At the PBEsol0 level, zinc sulfide (P6₃mc, No. 186) (+1% (0001) biaxial strain) shows a calculated E_g (direct) of 3.795 eV. In the lab, unstrained ZnS (zincblende, F-43m) shows a band gap of 3.68 eV (300 K).
At the HSE06+D3(BJ) level, PtSe₂I₆ (P-1, No. 2) shows a calculated E_g (direct) of 1.209 eV.
According to DFT-HSE06, Al4P3As (P-4m2) (+1.6% uniaxial strain along [100], other dimensions held) has a calculated E_g (direct) of 2.136 eV.
At the mBEEF level, P₂Se (P2₁/m, No. 11) ((001) plane strained biaxially by +1.5%, remaining dimensions unchanged) shows a calculated E_g (direct) of 0.667 eV.
At the N12 level, HgSc₂Se₂Te₂ (C2, No. 5) shows a calculated E_g (direct) of 1.284 eV.
According to v2-sregTM, CdZn₃Se₃Te (R3m, No. 160) has a calculated E_g (direct) of 1.188 eV.
According to DFT-HSE06, manganese dioxide (Pnnm, No. 58) (remark: doubtful) has a calculated E_g (direct) of 1.818 eV. Experimentally, MnO2 (β, P42/mnm) has a band gap of 0.26 eV.
According to ωB97X, CuAlCOCl₄ (P-1, No. 2) (remark: doubtful: the cell may not be fully relaxed) has a calculated E_g (direct) of 10.81 eV.
At the HLE17 level, YK₂BiSeS₃ (Pm, No. 6) (constrained to the YTl₂BiSeS₃ lattice) shows a calculated E_g (direct) of 2.793 eV.
At the TASK level, the lithium lutetium bromide Li₃LuBr₆ (R3, No. 146) shows a calculated E_g (direct) of 6.400 eV.
At the DD-PBE0 level, Rb₄Br₂IClF₄ (Amm2, No. 38) shows a calculated E_g (direct) of 5.369 eV.
At the DFT-HSE06 level, zinc blende magnesium selenide ((111) plane strained biaxially by +2.25%, remaining dimensions unchanged) shows a calculated E_g (direct) of 3.346 eV, an E(ε) − E(0) of 9.034 meV atom⁻¹ and an average in-plane stress (tensile positive) of 2.404 GPa. In experiments on unstrained MgSe (zinc blende, F-43m), the band gap is 4.05 eV (300 K).
At the HSEsol level, KNa₄CuO₂Se (P4/mmm, No. 123) (+3% strain applied along the [001] axis) shows a calculated E_g (direct) of 2.697 eV.
According to CAM-B3LYP, B3 beryllium telluride (-1.5% strain applied along the [110] axis) has a calculated E_g (direct) of 7.127 eV, an E(ε) − E(0) of 2.334 meV atom⁻¹ and an applied uniaxial stress (σ > 0 for tension) of -1.753 GPa. In experiments on unstrained BeTe (F-43m), the smallest direct gap is 4.2 eV.
At the GW (G0W0@PBE) level, GaAl2P3 (C2221) shows a calculated E_g (direct) of 2.121 eV.
At the HISS level, Cs₂TeI₄ (I4/mmm, No. 139) shows a calculated E_g (direct) of 2.866 eV, a reciprocal of the direction-averaged inverse hole effective mass of 4.513 mₑ, a polycrystalline shear modulus in the Voigt-Reuss-Hill approximation of 3.97 GPa, a Hill-averaged Young's modulus of 9.90 GPa, a second-order elastic constant C11 of 12.19 GPa and a second-order elastic constant C12 of 3.37 GPa.
At the sX-LDA level, Al₃PAs₂ (P6₃mc, No. 186) (-1% strain applied along the [1-100] axis) shows a calculated E_g (direct) of 2.224 eV.
According to mTASK, ordered Mg₀.₇₅Zn₀.₂₅O (Pmm2, No. 25) (+3% (001) biaxial strain) has a calculated E_g (direct) of 4.856 eV.
At the DFT-HSE06 level, the rubidium sodium zinc sulfide RbNaZnS₂ (C2/c, No. 15) (constrained to the CsNaZnS₂ lattice) shows a calculated E_g (direct) of 3.196 eV.
According to DD-RSH-CAM, zinc blende boron phosphide (F-43m, No. 216) has a calculated E_g (direct) of 4.409 eV. As measured, BP (F-43m) has a smallest direct gap of 4.25 eV (film, photo- and electroreflectance).
According to DFT-HSE06, Cs2SrGe2Se2S2 (C2/m) (on the lattice of Cs2SrSn2Se2S2) has a calculated E_g (direct) of 1.623 eV.
At the DD-RSH-CAM level, ε-InSe (P-6m2) (+3.38% shear strain between [1-100] and [0001]) shows a calculated E_g (direct) of 1.492 eV. In the lab, unstrained InSe (P-6m2) shows a band gap of 1.31 eV (4 K, near-band-edge photoluminescence peak).
According to HSEsol, Rb₂Cu₂SeTe (P-6m2, No. 187) has a calculated E_g (direct) of 0.718 eV.
At the DFT-HSE06 level, Ba₃P₂O₂Se₆ (P-3m1, No. 164) (+0.75% (0001) biaxial strain) shows a calculated E_g (direct) of 1.982 eV.
According to evGW0@r2SCAN, the palladium lead fluoride PdPbF₆ (R-3, No. 148) (+2% (0001) biaxial strain) has a calculated E_g (direct) of 5.405 eV.
At the DFT-HSE06 level, BaSr₅SSe₃Te₂ (Cm, No. 8) (-1.6% strain applied along the [100] axis) shows a calculated E_g (direct) of 2.730 eV, an E(ε) − E(0) of 2.128 meV atom⁻¹ and an applied uniaxial stress (σ > 0 for tension) of -1.302 GPa.
At the vdW-DF-cx level, Pb₄SSe₂Te (R3m, No. 160) shows a calculated E_g (direct) of 0.396 eV.
At the LAK level, GeSiC2 (R3m) shows a calculated E_g (direct) of 2.783 eV.
According to HISS, In3Al3P5As (Cm) (on the lattice of In3Al3P5Sb) has a calculated E_g (direct) of 2.528 eV.
According to HSEsol, AgGaSeTe (Cc, No. 9) (at 1.5 GPa) has a calculated E_g (direct) of 1.222 eV.
According to DD-RSH-CAM, BiGaO3 (R3c) has a calculated E_g (direct) of 5.317 eV.
According to PBEsol0, SrMgPO₄F (C2/c, No. 15) (constrained to the CaMgPO₄F lattice) has a calculated E_g (direct) of 8.786 eV.